Task: estimate the DD-PBE0 result for Ba2ZrSnO6 (space group Fm-3m).
Answer: computed energy band gap 6.45 eV
In experiments on BaZr0.5Sn0.5O3 (alloy, Pm-3m), the band gap is 4.2 eV (UV-vis diffuse reflectance at room temperature).

Task: estimate the HISS result for Al6P4AsSb (space group P3m1).
Answer: computed energy band gap 1.06 eV

Task: estimate the PBEsol result for WRhCu2 (space group P4/mmm).
Answer: computed energy band gap 0.00 eV

Q: What does PBEsol+D3(BJ) give for Cs3H2F (space group Immm) (-0.75% (001) biaxial strain)?
A: The computed energy band gap is 2.57 eV.

Task: estimate the HSE06 result for CdMgSSe (space group R3m).
Answer: computed energy band gap 2.18 eV

Task: estimate the HSE06 result for LiCaCO3F (space group P-6m2).
Answer: computed energy band gap 5.63 eV

Task: estimate the HISS result for Sc2CF2 (space group R-3m) (+0.75% (0001) biaxial strain).
Answer: computed energy band gap 2.31 eV

Task: estimate the rSCAN result for CuSn2 (space group Fm-3m) (lattice fixed to that of PdSn2).
Answer: computed energy band gap 0.00 eV

Q: What does OFR2 give for Ba2ScTiO6 (space group Fm-3m) (lattice fixed to that of Ba2ScSnO6)?
A: The computed energy band gap is 0.00 eV.

Task: estimate the LDA result for BaPtGa (space group P-6m2).
Answer: computed energy band gap 0.00 eV

Task: estimate the r2SCAN result for CdHgSeTe (space group Pm) (remark: doubtful: the gap is so narrow that the bands may be crossed or inverted).
Answer: computed energy band gap 0.10 eV

Q: What does rev-vdW-DF2 give for TeS2 (tellurium disulfide) (space group P-3m1) (+3% (0001) biaxial strain)?
A: The computed energy band gap is 0.00 eV.

Task: estimate the HISS result for AgH3N3C3O3Cl (space group R3m).
Answer: computed energy band gap 6.35 eV

Task: estimate the LDA (VWN) result for HgO (mercury(II) oxide) (space group P3_221).
Answer: computed energy band gap 1.32 eV
Experiment gives HgO (Pnma) a band gap of 2.2 eV.

Q: What does GW (G₀W₀@r²SCAN) give for CoAsO4 (space group C2/m) (pressure: 4 GPa)?
A: The computed energy band gap is 3.09 eV.

Task: estimate the DD-r²SCANH+SOC result for Rh2SbAsSe2 (space group P21).
Answer: computed energy band gap 0.91 eV

Task: estimate the r²SCAN+rVV10 result for Cs2KRbS2 (space group P-4m2).
Answer: computed energy band gap 2.19 eV

Task: estimate the r2SCAN result for LaPt2Ag3 (space group P6/mmm).
Answer: computed energy band gap 0.00 eV

Q: What does HSE06 give for LiMnBr4 (space group I-4)?
A: The computed energy band gap is 1.87 eV.

Task: estimate the HISS+SOC result for ordered Ba0.5Sr0.5 (space group P6_3/mmc).
Answer: computed energy band gap 0.00 eV

Q: What does HSE06 give for LuVO4 (space group P2/c)?
A: The computed energy band gap is 3.32 eV.
When LuVO4 (I41/amd) is measured, the band gap is 3.79 eV (normal-incidence reflectance maximum).

Task: estimate the r2SCAN result for Zn3PdCu4 (space group Im-3m).
Answer: computed energy band gap 0.00 eV

Q: What does TASK give for Al2Te3Se2 (space group Cm)?
A: The computed energy band gap is 1.63 eV.

Q: What does HISS give for CuAlSSe (space group Cc)?
A: The computed energy band gap is 3.29 eV.